DFT results

| formula | symmetry | system | functional | remark | compression modulus [GPa] | experiment |
|---|---|---|---|---|---|---|
| Ge2N2O | Cmc21 | - | PBE+D3(BJ) | - | 71 | - |
| SnGe6Pb | P3m1 | - | PET-OMat-S (machine-learned potential) | - | 45 | - |
| YSc2GaN4 | P4/mmm | - | PBE | - | 175 | - |
| DyY | P-6m2 | - | PET-OMat-S (machine-learned potential) | - | 36 | - |
| Y4Te2Se | R-3m | - | PET-MAD-S 1.6 (machine-learned potential) | - | 57 | - |
| NbP | P-6m2 | - | PBEsol | - | 199 | NbP (I41md): bulk modulus 207 GPa (synchrotron XRD in a diamond anvil cell) |
| Ga2AlAs3 | I-4m2 | on the lattice of In2AlAs3 | PET-OMAD-S (machine-learned potential) | - | 34 | - |
| Ta5Hf2N7 | C2/m | - | PET-OMAD-S (machine-learned potential) | - | 290 | - |
| InN | P-6m2 | - | GFN1-xTB (tight binding) | doubtful: the cell is unstable against strain in DFT | 105 | InN (wurtzite, P63mc): bulk modulus 139 GPa (X-ray) |
| Cd4CaSrP4 | C2/m | - | PBEsol | - | 62 | - |
| GaVCSn | P3m1 | - | PET-OMat-S (machine-learned potential) | - | 90 | - |
| TiPtAl2 | Fm-3m | - | PBE | - | 141 | - |
| In4Sb3P | P-43m | - | LDA | - | 51 | - |
| inverse spinel Cd2SnO4 | Imma | - | PBE | - | 116 | - |
| CrVN2 | P63/mmc | - | PET-OMat-S (machine-learned potential) | - | 307 | - |
| Al2PtCo | P4/mmm | - | MACE-MPA-0 (machine-learned potential) | - | 195 | - |
| SnCs4S4 | P-43m | - | PBE | - | 11 | - |
| Ga3PAs2 | P3m1 | - | PET-MAD-S 1.6+D3(BJ) (machine-learned potential) | - | 70 | - |
| Cd2SSe | P-4m2 | - | PET-OMAD-S (machine-learned potential) | - | 55 | - |
| MoTaTi | Imma | - | PET-OMat-S (machine-learned potential) | - | 197 | - |
| Cu | Fm-3m | - | RPBE | - | 121 | bulk modulus 137.8 GPa |
| AlCuTi2 | P4/mmm | - | EAM (force field) | - | 84 | - |
| PtS2 | P63mc | - | PBE+D3(BJ) | - | 57 | - |
| Hf3Ru2CoAs3 | Amm2 | - | MACE-MPA-0 (machine-learned potential) | - | 206 | - |
| Ti2SnSrO6 | Fm-3m | - | SevenNet-0 (machine-learned potential) | - | 168 | - |
| PbBaCs2Cl6 | P4/mmm | - | MACE-MPA-0+D3(BJ) (machine-learned potential) | - | 21 | - |
| Pt4GeSi3 | Cmc21 | - | PET-OMAD-S (machine-learned potential) | - | 180 | - |
| GeSi3C | R3m | - | GFN1-xTB (tight binding) | - | 96 | - |
| SiSn | P3m1 | - | PBEsol | - | 62 | - |
| Fe2Pt3Ni3 | P4mm | - | PET-OMat-S (machine-learned potential) | - | 145 | - |
| AgScI4 | P2/m | - | PET-OMat-S+D3(BJ) (machine-learned potential) | - | 18 | - |
| Sc2La2Si3 | P-6m2 | - | PET-OMAD-S (machine-learned potential) | - | 57 | - |